Calculations on MgCoO₃ (Fddd) with r2SCAN+U yield a bulk elastic modulus of 142 GPa.
Calculations on InSn₂Te (P3̄m1) with r²SCAN yield a bulk elastic modulus of 23 GPa.
With PBEsol, we obtain for CrAl₃C₃ (R3m) a bulk elastic modulus of 173 GPa.
With r²SCAN, we obtain for Ti₄MnBi₂ (I4/mcm) a bulk elastic modulus of 82 GPa.
With r2SCAN+rVV10, we obtain for ZnCO₃·5H₂O (P1̄) a bulk elastic modulus of 41 GPa.
Calculations on WRh (Pmma) with r²SCAN yield a bulk elastic modulus of 314 GPa.
With r²SCAN, we obtain for B20 NiSi (P2₁3) a bulk elastic modulus of 203 GPa. Measurements on it find a bulk modulus of 161 GPa (powder, diamond anvil cell XRD at room temperature).
With r2SCAN+U+rVV10, we obtain for beta-V₂O₅ a bulk elastic modulus of 66 GPa. Experiment gives V2O5 (Pmmn) a bulk modulus of 50 GPa.
With r²SCAN, we obtain for Ti₂V₅Al (P4/mmm) a bulk elastic modulus of 132 GPa.
With r²SCAN, we obtain for Sc2Te3 (R-3c) a bulk elastic modulus of 52 GPa.
Calculations on V₂NiH₆ (C2/m) with r²SCAN yield a bulk elastic modulus of 135 GPa.
Calculations on MoMnIr6 (P-6m2) with r²SCAN yield a bulk elastic modulus of 325 GPa.